Calculated properties

With r²SCAN, we obtain for Mg4TaNbN6 in Cm (+1.6% biaxial strain in the (100) plane) a maximum distance from Mg to its first-shell neighbors of 2.163 angstrom and a strain perpendicular to the (100) plane of -1.408 %. Calculations on Al<sub>2</sub>Pt<sub>3</sub>La in P6/mmm (sheared by +6.75% between the [0001] and [11-20] axes) with r²SCAN (remark: without LO-TO splitting) yield a highest-frequency Γ mode without LO–TO splitting of 387 cm⁻¹. With r²SCAN, we obtain for CsClF<sub>6</sub> in R-3 (remark: without LO-TO splitting) a highest-frequency Γ mode without LO–TO splitting of 579 cm⁻¹. Calculations on Al<sub>2</sub>IrW<sub>3</sub>Ta<sub>2</sub> in P4mm with rSCAN (remark: doubtful: it includes the strain energy of another functional's geometry) yield a heat of formation of -0.2 eV per atom. With r2SCAN+D3(BJ), we obtain for HfS2Se2Ta in P2/m a lattice constant a of 6.093 angstrom, a lattice constant b of 3.534 angstrom, a c of 6.152 angstrom, a density of 7.290 g/cm³, an average distance from each atom to its closest neighbor of 2.528 angstrom and a mean Ta–neighbor distance (6 nearest neighbors) of 2.520 angstrom. Calculations on AlLiRb<sub>2</sub>F<sub>6</sub> in P-3m1 ((11-20) biaxial strain, ε = -1%) with HSE06 yield a lattice constant a of 5.918 angstrom, a c of 4.904 angstrom, a density of 3.535 g/cm³, an average distance from each atom to its closest neighbor of 2.059 angstrom, a shortest Rb–neighbor distance in the first coordination shell of 2.973 angstrom and a maximum distance from Rb to its first-shell neighbors of 3.675 angstrom. Calculations on Hg<sub>2</sub>CdS<sub>3</sub> in P1 with PET-OMat-S+D3(BJ) (machine-learned potential) yield a maximum zone-centre phonon frequency ω<sub>max</sub> of the modelled cell of 330.6 cm⁻¹ and an E<sub>mix</sub> (ref. HgS and CdS, both P3221) of 9.216 meV/atom. With r²SCAN, we obtain for SrKP in F-43m (remark: doubtful) a m<sub>h</sub>* (harmonic average over directions) of 1.456 m₀. With LDA, we obtain for SnAg<sub>2</sub>MgSe<sub>4</sub> in P-42m (+3% strain along [001], no Poisson relaxation) a density of states within about 0.2 eV of the Fermi energy of 0.150 states/eV per atom. Calculations on MgBa<sub>3</sub>O<sub>4</sub> in R-3c with r²SCAN yield a maximum zone-centre phonon frequency ω<sub>max</sub> of the modelled cell of 644.5 cm⁻¹. Calculations on GaRh in Pm-3m (in the CoGa lattice) with PBEsol yield an electron-phonon coupling strength λ of 0.169 and a mean free path of electrons at 300 K of 29.19 nm. Calculations on PtCaSiN in P4/nmm with PET-OMAD-S (machine-learned potential) yield a stiffness matrix element C44 of 63.78 GPa, a Poisson's ratio (Voigt–Reuss–Hill average) of 0.295, an aggregate compressional wave velocity V<sub>P</sub> of 5.316 km/s, an isotropic aggregate V<sub>S</sub> of 2.866 km/s and a Θ<sub>D</sub> (elastic) of 380.0 K. With OFR2, we obtain for In<sub>4</sub>CuAu in P4/mmm a volume of 22 Å³ per atom. With MS1, we obtain for MoVSi<sub>2</sub> in Pmm2 a volume of 14 Å³ per atom. With rev-vdW-DF2, we obtain for TeSe<sub>2</sub> in C2/m a lattice constant a of 9.860 angstrom, a lattice constant b of 3.962 angstrom, a c of 5.122 angstrom, a density of 4.947 g/cm³, an average distance from each atom to its closest neighbor of 2.554 angstrom and a β (conventional cell) of 106.6 °. With PBEsol on HSE06 bands+SOC, we obtain for Al<sub>2</sub>PSb in R3m ((0001) biaxial strain, ε = +2.4%) (remark: doubtful) an out-of-plane component of the electron mobility μ<sub>n</sub> under in-plane strain (300 K) of 1247 cm2/V·s and a hole mobility perpendicular to the strained plane at 300 K of 128.1 cm2/V·s. With r2SCAN+D3(BJ), we obtain for Re<sub>3</sub>TaS<sub>4</sub>Se<sub>4</sub> in P3m1 (remark: doubtful) a heat of formation of -0.5 eV per atom. With SevenNet-0 (machine-learned potential), we obtain for Zr<sub>3</sub>HfO<sub>2</sub> in C2/m (remark: doubtful: it relaxed to a cell whose proportions differ from the given one's by over 8%) a bulk modulus B<sub>0</sub> of 127 GPa. With LDA, we obtain for wolframite-type scandium tantalate (-3% axial strain in the [010] direction) a strain energy E<sub>s</sub> of 5.604 meV/atom and an applied uniaxial stress (σ > 0 for tension) of -4.917 GPa. With mBJ, we obtain for LiZnP (lithium zinc phosphide) in P4/nmm an electron band mass of 0.58 m₀. With PET-OMat-S (machine-learned potential), we obtain for AuCuY<sub>10</sub> in I4/mmm (in the La<sub>10</sub>CuAu lattice) (remark: without LO-TO splitting) a highest-frequency Γ mode without LO–TO splitting of 127 cm⁻¹. With AM05, we obtain for Ni<sub>3</sub>PtO<sub>6</sub> in R3 ((0001) biaxial strain, ε = +3%) a total magnetic moment per atom of 0.0 Bohr magnetons per atom. As measured, ReSSe (alloy, P-1) has an optical gap of 1.39 eV (exciton peak in optical absorption). Calculations on ReSSe in P3m1 with TASK yield a calculated band gap of 0.0 eV. Calculations on In<sub>5</sub>As<sub>2</sub>Sb<sub>3</sub> in R3m ((11-20) in-plane biaxial strain of +1.5%, no out-of-plane cell relaxation) with PET-OMAD-S (machine-learned potential) (remark: without LO-TO splitting) yield a highest-frequency Γ mode without LO–TO splitting of 199 cm⁻¹.